Simulation summary

Sc4As3Se (Cmmm) by hybrid DFT (HSE06) => density of states within about 0.4 eV of the Fermi level 0.214 states/eV per atom
rhombohedral BaBiO3, Se replacing Bi (Se(Bi)) (site 2 of 2), substitution level 1/6 by r2SCAN+SOC (remark: doubtful: it includes the strain energy of another functional's geometry) => substitution energy 0.74 eV
Cu2CdSnSTe3 (Cm) by DFT-PBEsol => density of states within about 0.4 eV of the Fermi level 0.136 states/eV per atom
MgCd2S3, (10-10) film, about 10 Å thick ({211} on the underlying cubic axes) by mTASK => electron affinity 3.27 eV
In2Ga2Te3S3 (Cm) by BEEF-vdW => median energy of the optical transitions 3.760 eV, energy of mixing from InGaS3 and InGaTe3 in the Cmc21 structure 60.31 meV/atom
Mg7NiO8 (P4/mmm) by vdW-DF-cx (remark: doubtful: the moment doesn't fit the electron count, so bands are partly filled on this k-mesh) => calculated widest gap near the Fermi level 0.649 eV, calculated gap between filled and empty levels 0.000 eV
DyOCl (P4/nmm) by DFT-PBEsol => largest spin moment on one atom 4.815 μB [expt.: ordered moment = 10.1 μB (tetragonal PbFCl-type, for Dy, 3.5 K, powder neutron diffraction)]
Ba4CaNb3O12 (No. 229), Ta replacing Nb (Ta(Nb)), substitution level 1/6 by r2SCAN-L (remark: doubtful: it includes the strain energy of another functional's geometry) => substitution energy -0.50 eV
HfO8SiTi2 (No. 3), neutral vacancy on the O sublattice (V(O)) (next to 1 Si and 2 Ti), 24 atoms per supercell, pure elements as reference by DFT-PBEsol => defect formation energy 5.88 eV
(100)-oriented BaGeNi surface (No. 62), thickness t = 5.9 Å by DFT (LDA) => work function 2.06 eV
Pt2Sn2Zn3 (No. 194), Mg replacing Sn (Mg(Sn)), substitution level 1/12 by DFT (r2SCAN) => lattice constant a 4.330 Å, lattice constant c 15.58 Å, mean distance from the doped site to its 7 nearest neighbours 2.809 Å, change in volume per atom -0.415 %
BaMnAs2O8 (C2/m), (100) surface, 8.1 Å film by r2SCAN+rVV10 (remark: not the ground state) => surface energy 1.54 J/m²
hexagonal LaH3O3 (P63/m), (0001) surface, 9.5 Å film by DFT-PBEsol => ionization potential 5.73 eV
GeAsF5 (P1) by rev-vdW-DF2 => energy of formation -2.15 eV per atom
CoIrTi4 (No. 123), Hf replacing Ti (Hf(Ti)) (next to 4 Co, 1 Ir and 9 Ti), substitution level 1/16 by MACE-MPA-0 (machine-learned potential) => substitution energy 0.19 eV
AuCNi3 (No. 221), Ga replacing Au (Ga(Au)), substitution level 1/8 by hybrid DFT (HSE06) (remark: doubtful: the run may have ended in a false, metastable or unconverged electronic or spin state) => density of states within about 0.4 eV of the Fermi level 0.292 states/eV per atom, spin polarisation near the Fermi level -4.61 %, net spin moment of the cell 9.868 μB, largest spin moment on one atom 0.418 μB
Bi2S3Sb2Te3, neutral antisite Bi on the Te sublattice (Bi(Te)) (next to 2 Bi and 1 Sb) in a sheet, 20-atom supercell by DFT (r2SCAN) (remark: doubtful) => work function 5.22 eV
Pd3PtSn8 (No. 221) by r2SCAN-L => volume 23.3 Å³ per atom
NbGaF6 (P312), W substituting for Nb, 1 in 6 by DFT-PBEsol (remark: doubtful) => substitution energy 3.67 eV
(111)-oriented fluorite-type F2Ra surface, thickness t = 11.0 Å by DFT-PBEsol => surface energy 0.28 J/m²
(100)-oriented HgK2Se4Sn surface (No. 121), thickness t = 12.0 Å by vdW-DF-cx (remark: doubtful: it includes the strain energy of another functional's geometry) => surface energy 0.33 J/m²
S4SnTi (No. 156), neutral antisite S on the Sn sublattice (S(Sn)) (site 2 of 2), 36 atoms per supercell, pure elements as reference by N12 (remark: doubtful: it includes the strain energy of another functional's geometry) => defect formation energy 3.18 eV
CGaTi2 (No. 166), neutral vacancy on the Ga sublattice (V(Ga)), 64 atoms per supercell, pure elements as reference by DFT (r2SCAN) => defect formation energy 2.16 eV
AgS4Sn2Y (No. 10) by MACE-MPA-0 (machine-learned potential) => energy of formation -0.81 eV per atom